Simulation summary

crystal  symmetry  system  method  remark  computed min. direct gap [eV]  experiment
MgZnNF  P$\bar{6}$m2  -2% biaxial strain in the (0001) plane  DFT-HSE06  -  0.957  -
hafnium titanate  I$\bar{4}$m2  at 5 GPa  GW (G0W0@PBE)  -  4.421  -
HfSSe  C2/m  -  GW (G0W0@PBE)  -  1.117  -
arsenic(III) iodide  R$\bar{3}$  at 1 GPa  PBE0  -  3.303  -
high quartz (silicon dioxide)  -  -  DFT-HSE06  -  7.716  SiO2 (P42/mnm): optical gap = 8.75 eV (single crystal, 290 K, optical absorption threshold)
BiSbSe$_2$Te  -  sheet, +4% uniaxial strain along a shortest lattice vector  r²SCAN+D3(BJ)  -  1.218  -
TiO2  C2/m  on the lattice of ZrO2  LAK  doubtful: a control may not isolate what it is meant to, or may not be quite as described  2.810  unstrained TiO2 (anatase, I41/amd): smallest direct gap = 3.5 eV
zinc telluride  F$\bar{4}$3m  -  GW (G0W0@PBE)  -  2.143  band gap = 2.25 eV (sphalerite, at Γ)
AgLiClBr  P3m1  +3% biaxial strain in the (10-10) plane, other dimensions held  DFT-r2SCAN  -  2.496  -
calcium bromide chloride  P2/m  -1.2% biaxial strain in the (001) plane  DFT-PBE  -  4.804  -
Ta$_3$NbO$_{10}$  Amm2  -3.6% biaxial strain in the (001) plane  GLLB-SC  -  5.592  -
HfO2  P42/nmc  -  WC  -  4.613  HfO2 (phase not stated): smallest direct gap = 5.9 eV
lead zirconate titanate 50/50  Pmm2  -  HSE03  -  3.385  -
TiSiC2  Pm  -  DFT-PBEsol  -  1.249  -
GaAlO$_3$  Cm  -4.5% biaxial strain in the (001) plane  HSE06@PBE  -  5.511  GaAlO3 (alloy, R-3c): band gap = 6.45 eV (film, XPS energy-loss onset)
gallium sesquisulfide  R$\bar{3}$c  on the lattice of Al2S3  DFT-PBE  -  1.049  unstrained Ga2S3 (monoclinic, Cc): band gap = 3.05 eV (single crystal, 300 K, thermoreflectance)
Al$_3$P$_2$As  P3m1  -0.5% uniaxial strain along [0001]  HSE06@PBE  -  2.515  -
InPS4  I-4  at 2 GPa  HSE06@PBE  -  3.464  InPS4 (I-4) at ambient pressure: band gap = 3.44 eV
AgLiNb$_2$O$_6$  R3  on the lattice of NaLiNb2O6  DFT-PBEsol  -  2.118  -
NaYGe$_2$O$_6$  P4/mmm  at 4 GPa  GW (G0W0@PBE)  -  4.275  -
K$_2$HCl  P4/mbm  on the lattice of Tl2HCl  DFT-r2SCAN  -  4.414  -
ScGe$_2$SbSe$_5$  P3m1  -1.5% uniaxial strain along [1-100]  DFT-HSE06  -  0.978  -
Mo3WS8  Imm2  -  HSEsol  -  2.100  -
marshite (cuprous iodide)  -  -  r²SCAN+D3(BJ)  -  1.744  band gap = 3.12 eV
Ga$_3$AlSb$_4$  R3m  -  LAK  -  0.935  -
wurtzite InN  P63mc  -2.25% biaxial strain in the (10-10) plane  r²SCAN+SOC  doubtful: the gap is so narrow that the bands may be crossed or inverted  0.035  unstrained InN (wurtzite, P63mc): band gap = 0.7 eV (298 K, approximate)
Ca$_2$OsH$_6$  Fm$\bar{3}$m  +2% biaxial strain in the (110) plane, other dimensions held  DFT-HSE06  -  3.986  -
SrPbSn2O6  I-42m  -  AM05  -  1.830  -
MgCdZn2O4  P3m1  -  HSE06@PBE  -  1.820  -
scandium mononitride  P6$_3$mc  on the lattice of InN  DFT-PBEsol  -  2.845  unstrained ScN (rock-salt, Fm-3m): smallest direct gap = 2.1 eV
MgZn$_2$O$_3$  Cm  +1% biaxial strain in the (001) plane  DFT-PBE  -  1.385  MgZn2O3 (alloy, P63mc): band gap = 3.99 eV (film, optical transmission)
GeSi2N4  P21/m  -  HSE06@PBE  -  5.558  -